Simulation summary

Pd3P2S8 (space group P-3m1), Sn substituting for P, 1 in 4
functional: PBE+D3(BJ)
remark: doubtful: the moment doesn't fit the electron count, so bands are partly filled on this k-mesh
net magnetic moment of the simulation cell (spin only): 0.707 Bohr magnetons
largest on-site spin moment: 0.147 Bohr magnetons

TaNbN2 (space group Amm2), (100) surface, 10.3 Å film
functional: PW91
vacuum work function: 4.2 eV

Al$_{4}$GeO$_{8}$ (space group C2/m, #12), neutral Vac$_\text{Al}$ defect (4-fold site), periodic cell with 26 atoms
functional: PBEsol
net magnetic moment of the simulation cell (spin only): 3 Bohr magnetons
largest on-site spin moment: 0.545 Bohr magnetons

Al$_{2}$Ru$_{4}$NbTi (space group R$\bar{3}$m, #166)
functional: SevenNet-l3i5 (machine-learned potential)
formation energy: -0.7 eV per atom

Cu3Se2 (space group Cmm2), Br substituting for Se (8-fold site), 1 in 12
functional: PBEsol
substitution energy: 0.1 eV

3R-MoSe$_{2}$
functional: PET-OMat-S+D3(BJ) (machine-learned potential)
formation energy: -0.7 eV per atom
measured: MoSe2 (P63/mmc): formation enthalpy = -234.2 kJ/mol (powder, 298.15 K, fluorine-combustion calorimetry)

ZrGe (space group Fm$\bar{3}$m, #225)
functional: PBE
D(E) averaged from about 0.2 eV below to about 0.2 eV above E$_{F}$: 0.248 states/eV per atom
mean Fermi speed: 4.699 10⁵ m/s

beta-TaNO (space group P2$_{1}$/c, #14), (001) face, slab thickness = 10.3 Å
functional: PBE0@PBE
valence band maximum below the vacuum level: 8.1 eV